DFT results

compound	symmetry	system	theory	V/N [A^3/atom]	experiment
SrZn2Cl6	C2/m	-	r2SCAN	28.4	-
tetragonal Ni₈B₃C	P422	-	PBEsol	8.4	-
trigonal GaSb₃As₄	P3̄m1	-	MS-B86bl	23.3	-
AgGaSe2O8	C2/m	-2% biaxial strain in the (001) plane	PBEsol	13.2	-
rhombohedral SnIn₂MgO₆	R3	-0.5% [11̄00] uniaxial strain	PBEsol	12.0	-
rhombohedral Zn₃Cd₂SSe₄	R3m	under biaxial strain of -3% in the (112̄0) plane	PBEsol	23.1	-
W3MoS3Se5	P3m1	at 3 GPa	LDA	17.7	-
cubic Sn₆SiO₈	F4̄3m	P = 2.5 GPa	HSE06	17.7	Sn6SiO8 (P63mc) at ambient pressure: volume 18.77 Å³/atom (diffraction)
trigonal In₂Zr₄BC	P3̄m1	-	MACE-MPA-0 (machine-learned potential)	18.8	-
monoclinic Sc₂Cu₂SeSTe₂	C2	-	r2SCAN+D3(BJ)-ATM	21.7	-
rhombohedral Pb₄GeS₄Se	R3m	-	SevenNet-l3i5 (machine-learned potential)	26.3	-
orthorhombic SnCu₂S₃	Imm2	P = 6 GPa	PBEsol	18.3	SnCu2S3 (Cc) at ambient pressure: volume 20.06 Å³/atom (293 K, diffraction)